Calculated properties

| compound | symmetry | functional | result | measured |
|---|---|---|---|---|
| CsU2O6Cl | #65 | r2SCAN meta-GGA | net moment 0.0 μB per atom | - |
| MnZnGe | #129 | r2SCAN meta-GGA | density 6.05 g/cm³; energy above competing phases 89 meV/atom; cohesive energy 2.88 eV/atom; states at Fermi level 0.16 per eV per atom | - |
| BaPbF6 (barium hexafluoroplumbate(IV)) | #148 | r2SCAN meta-GGA | shear modulus 24 GPa; Young's modulus 60 GPa | - |
| Y2Ta3C5 | #166 | DFT (PBE) | density 10.16 g/cm³; energy above competing phases -8 meV/atom; cohesive energy 7.74 eV/atom; states at Fermi level 0.28 per eV per atom | - |
| ScPt4AuGe | P4/mmm | r2SCAN meta-GGA | energy of formation -0.8 eV per atom | - |
| alpha-caesium lead triiodide | #221 | an optimally tuned hybrid (PBE-based) | tuned share of exact exchange at short range 44.7 %; spread of the Wannier function that it's tuned on 2.52 Å² | - |
| Ba2CaAl3Ge3 | #162 | r2SCAN meta-GGA | density 4.24 g/cm³; cohesive energy 3.71 eV/atom; states at Fermi level 0.49 per eV per atom | - |
| Ca4TiN4 | #2 | HSE06 hybrid DFT | calculated band gap 2.5 eV | - |
| BeO (beryllium monoxide) | #225 | DFT (PBE) | volume 6 Å³ per atom | BeO (P63mc): volume = 6.90 Å³/atom (diffraction) |
| Y2Se3 | Cmmm | r2SCAN+rVV10 | net moment 0.0 μB per atom | - |
| Pd4Sn | #87 | DFT (PBE) | energy of formation -0.4 eV per atom | - |
| Rb2PbThF8 | #6 | r2SCAN meta-GGA | energy of formation -3.5 eV per atom | - |